Simulation summary

r²SCAN run on hexagonal Ti5Si3, nitrogen at an interstitial site finished: binding energy Eb of one inserted N atom = 3.94 eV, volume change on inserting one N atom = -2.5 Å³, change in total magnetic moment of the cell on adding one N atom = 0.00 μ_B
r²SCAN run on gadolinium vanadium oxide (GdVO4) (No. 141) finished: crystallographic density Dx = 5.48 g/cc, formation energy ΔEcp relative to the most competing phases = -211 meV atom⁻¹, E_coh per atom = 6.59 eV per atom; vs experiment: density = 5.47 g/cm³ (single crystal)
r²SCAN run on Hf4AsN4Te (P2/m) finished: crystallographic density Dx = 10.26 g/cc, E_coh per atom = 6.56 eV per atom, DOS(EF) = 0.12 per eV per atom
r²SCAN run on HgSi2O4 (F-43m) finished: calculated minimum vertical gap between the valence and conduction bands = 4.56 eV
r2SCAN+rVV10 run on O12 Rh2 S3 (No. 148) finished: incompressibility = 78 GPa
r2SCAN0 run on Br32 Ca16 Cs15 I16 Pd1 (No. 8) (remark: the magnetic order is undecided) finished: net magnetic moment μ = 0.01 μB/atom
r²SCAN run on calcium cobalt boride (CaCoB2) (No. 62), (201) face finished: surface energy σ = 1.46 J/m^2
HSE run on Tl2TeO3 (P-1) finished: calculated minimum vertical gap between the valence and conduction bands = 3.27 eV, calculated band gap with SOC = 3.02 eV
HSE run on chalcopyrite MgSiAs2 finished: calculated minimum vertical gap between the valence and conduction bands = 1.81 eV, calculated band gap with SOC = 1.76 eV; vs experiment: band gap = 1.83 eV, optical gap = 1.83 eV (at an unstated temperature)
r²SCAN run on intermetallic Y5Ga4 (No. 62) finished: net magnetic moment μ = 0.00 μB/atom
the study of a defect (r2SCAN+rVV10, against HSE06's band edges) run on mercury cadmium selenide (Hg2CdSe3) (No. 9), hydrogen at an interstitial site finished: defect formation energy at mid-gap under the most favorable growth conditions = 0.83 eV
GGA-PBEsol run on NiGaSn (R-3m), (01-18) surface, no spin finished: surface energy σ = 0.98 J/m^2